## yttrium nickel borocarbide (YNi$_2$B$_2$C) [#139], (100)-plane biaxial strain: +2.4%, cell clamped out of plane
DFT-PBEsol results
electron-phonon coupling constant λ: 0.731
electrons' mean free path at 300 K: 3.485 nm

## KRhSSe [#160]
DFT-PBEsol results
mean electron effective mass: 0.37 electron masses

## Na$_2$MnSnTe$_4$ (sodium manganese tin telluride) [#81]
PBEsol+DMFT results
largest lasting moment of a d shell in the paramagnet: 4.718 μB
largest instantaneous moment of a d shell: 4.749 μB

## KNaLiAlH6 [F-43m]
r2SCAN+D3(BJ)-ATM results
volume: 10.5 Å³ per atom

## BaScAgTe$_2$Se [#63]
DFT-r2SCAN results
volume: 29.0 Å³ per atom

## Ag3LiS2 [R-3m]
DFT-PBEsol results
remark: without LO-TO splitting
highest zone-center phonon frequency: 510 cm⁻¹

## HfScInAl intermetallic [#139]
WC results
density of states within about 0.2 eV of the Fermi level: 0.960 states/eV per atom

## NaLiZnTe$_2$ (sodium lithium zinc telluride) [#156]
AFQMC results
cohesive energy: 2.652 eV/atom

## tricalcium tungstate (Ca$_3$WO$_6$) [#12], -3% [100] uniaxial strain
DFT-r2SCAN results
volume: 12.9 Å³ per atom
measured: unstrained Ca3WO6 (P21/c): volume = 12.91 Å³/atom (diffraction)

## Na$_2$PdPtP$_2$S$_8$ [#69]
MACE-MPA-0 (machine-learned potential) results
shear modulus (Hill average): 12.24 GPa
Young's modulus (Hill average): 31.86 GPa
highest zone-centre vibration of the computed cell: 551.7 cm⁻¹
energy of mixing from NaPdPS4 and NaPtPS4 in the I4/mcm structure: -2.540 meV/atom
Poisson's ratio (Hill average): 0.301
longitudinal speed of sound in a polycrystal: 3.645 km/s

## Rb$_4$AuBr$_3$ (rubidium gold bromide) [#65]
DFT-HSE06 results
lowest optical phonon at the zone centre (negative if imaginary): 28.14 cm⁻¹

## NbPtGa intermetallic [#216]
DFT (LDA) results
Poisson's ratio (Hill average): 0.329
longitudinal speed of sound in a polycrystal: 5.098 km/s
transverse speed of sound in a polycrystal: 2.571 km/s
elastic Debye temperature: 330.4 K